Simulation summary

[r²SCAN+U+rVV10] CrPb2SrCl8 (space group P2/m): Pb 6s PDOS per atom integrated over occupied states = 2.0, barycentre of the filled part of the Pb 6s band referenced to the valence band edge E_v = -7.30 eV, Pb 6p PDOS per atom integrated over occupied states = 1.2, Cr 3d PDOS per atom integrated over occupied states = 4.5, barycentre of the filled part of the Cr 3d band referenced to the valence band edge E_v = -1.96 eV, Cl 3p PDOS per atom integrated over occupied states = 5.6
[r2SCAN] Fe7Hf2 (space group C2/m): saturation magnetic polarisation J_s = 1.48 T, spin polarisation P(E_F) = -14 %
[r²SCAN+rVV10] ScI2 (scandium diiodide) (space group P6_3mc): maximum ρλ over the transport axes = 395 ×10⁻¹⁶ Ω m², degree of spin polarization of the current = 18 %
[r2SCAN] Zn2Rh4ZrGe (space group P4/mmm): average partial charge on zirconium by Bader partitioning = 1.73 e, average partial charge on rhodium by Bader partitioning = -0.71 e, average partial charge on zinc by Bader partitioning = 0.36 e, average partial charge on germanium by Bader partitioning = 0.39 e
[r2SCAN] Y7Mg (space group Fm-3m): E_f = 0.07 eV/atom
[HSE06] KLiP2O6 (space group C2/c): theoretical minimum direct band gap = 7.31 eV, theoretical band gap with SOC = 7.31 eV
[HSE06] Ti4Y3CaO12 (space group P1): largest unsigned sphere-projected magnetic moment among titanium sites = 0.66 μ_B
[r2SCAN] Ga2Mn3Ho3Si (space group P-62m): B_0 = 79 GPa
[r2SCAN] ScVMn4 (space group R3m): ε_2 at 3 eV excluding the intraband (Drude) term = 14, ε_2 at 5 eV excluding the intraband (Drude) term = 7.9
[r2SCAN] Ga2CuPd2La (space group Cmmm): elastic tensor component C44 = 47.2 GPa, elastic tensor component C55 = 51.2 GPa, elastic tensor component C66 = 31.2 GPa
[r2SCAN] ScRhPdPt (space group Pmmm): λ at the reflectance dip = 620 nm, reflectance R(λ_dip) = 48 %
[r2SCAN] Nb2NiPt9 (space group P4/mmm): maximum spin moment within an atomic sphere = 1.08 μ_B
[r²SCAN+rVV10] C10H12O4 (space group P2_1): E_f = -0.37 eV/atom
[r2SCAN] CuLaSrO4 (space group I4mm): La 5d PDOS per atom integrated over occupied states = 1.2, barycentre of the filled part of the La 5d band referenced to the valence band edge E_v = -2.83 eV, La 4f PDOS per atom integrated over occupied states = 0.2, barycentre of the filled part of the La 4f band referenced to the valence band edge E_v = -2.03 eV, Cu 3d PDOS per atom integrated over occupied states = 8.9, barycentre of the filled part of the Cu 3d band referenced to the valence band edge E_v = -3.68 eV
[r2SCAN] ZnAg2Y8 (space group C2/m): average volume per atom = 27.9 Å³/atom
[r²SCAN+rVV10] BiHf (space group Pmmn): Re(ε) at 633 nm = 9.2, optical dielectric constant (imaginary part, 633 nm) = 15
[r2SCAN] Hf4N3S (space group P6_3/mmc): volume-normalized absorption cross section of a small nanosphere in water (400–700 nm) = 20 μm²/μm³, volume-normalized absorption cross section of a small nanosphere in water (700–1350 nm) = 3.4 μm²/μm³
[r²SCAN+rVV10] Ga3Bi5Cl12 (space group R-3c): average volume per atom = 29.8 Å³/atom; vs observed: Ga3Bi5Cl12 (R3c): volume 30.19 Å³/atom (diffraction)
[r2SCAN] Ir3CoLa2Ge4 (space group P-4m2) (remark: metallic, and in good metals electrons carry most of the heat): ratio of bulk to shear moduli (K/G) = 3.85, longitudinal speed of sound = 4.28 km/s, shear-wave speed c_s = 1.88 km/s, average sound speed v_avg = 2.12 km/s, Debye temperature θ_D = 239 K, minimum lattice thermal conductivity κ_min = 0.64 W m-1 K-1
[r²SCAN+rVV10] C24H28Co2 (space group P-1): average volume of cobalt atoms by Bader partitioning = 11.3 Å^3, average volume of carbon atoms by Bader partitioning = 10.1 Å^3, average volume of hydrogen atoms by Bader partitioning = 7.0 Å^3
[r2SCAN] Ag3MgBa2As4 (space group P-4m2): As 4p PDOS per atom integrated over occupied states = 4.3, centroid of the occupied As 4p PDOS (E_F = 0) = -2.65 eV
[r2SCAN] Pt5As2 (space group C2/c): zz component of the As electric-field-gradient tensor in its principal axis system = 4.74 ×10²¹ V/m², arsenic electric field gradient (EFG) asymmetry parameter = 0.78, abs(C_Q) for As = 35.6 MHz, max. NQR freq. (As) = 19.5 MHz
[r2SCAN] Y2TaRu5B2 (space group P4/mbm): plasma frequency = 3.63 eV, rms Fermi velocity ⟨v_F²⟩^(1/2) = 3.56 ×10⁵ m/s, ρλ = 15.1 ×10⁻¹⁶ Ω m², ω_p,min = 2.88 eV, maximum plasma frequency = 4.80 eV, ρλ along the most favorable axis = 9.43 ×10⁻¹⁶ Ω m²
[r2SCAN] RhNi2W (space group I-4m2): maximum ρλ over the transport axes = 10.1 ×10⁻¹⁶ Ω m²
[r2SCAN] ZnRuMnNb (space group F-43m): B_0 = 169 GPa
[r2SCAN] BiPd4Sr2As3 (space group P-4m2): As 4s PDOS per atom integrated over occupied states = 1.7, centroid of the occupied As 4s PDOS (E_F = 0) = -11.25 eV, As 4p PDOS per atom integrated over occupied states = 3.9, centroid of the occupied As 4p PDOS (E_F = 0) = -3.43 eV
[r²SCAN+rVV10 shifted to the HSE06 gap] Pd(SO4)2·2H2O (space group P21/c): E_onset (direct absorption, α = 1/μm) = 3.04 eV, theoretical absorption edge offset above E_g = 0.03 eV, E_onset (direct absorption, α = 10/μm) = 3.27 eV, direct contribution to the absorption coefficient at 589 nm = 0.00 per μm, ideal PCE at 0.5 μm absorber thickness (direct transitions only) = 4.1 %
[r2SCAN] FeMn4V5 (space group P4/mmm): ε_2 at 3 eV excluding the intraband (Drude) term = 23, ε_2 at 5 eV excluding the intraband (Drude) term = 9.4
[r²SCAN+rVV10] Sc3Te4 (space group Pbam): shear modulus μ = 33.8 GPa, Young's modulus of elasticity = 81.7 GPa, Poisson's ratio = 0.21, density = 5.38 g/cc, hydrostatic bulk modulus = 46.9 GPa, universal anisotropy index A^U = 0.18
[r²SCAN+rVV10] AlY4At5 (space group C2/m): maximum ρλ over the transport axes = 305 ×10⁻¹⁶ Ω m²
[r2SCAN] InIr6Sc5 (space group Immm): shortest Sc–Ir bond length = 2.75 angstrom, shortest Ir–In bond length = 2.81 angstrom
[r²SCAN+rVV10] SrK4Cl6 (space group R-3c): average volume of potassium atoms by Bader partitioning = 21.8 Å^3, average volume of strontium atoms by Bader partitioning = 17.4 Å^3, average volume of chlorine atoms by Bader partitioning = 36.3 Å^3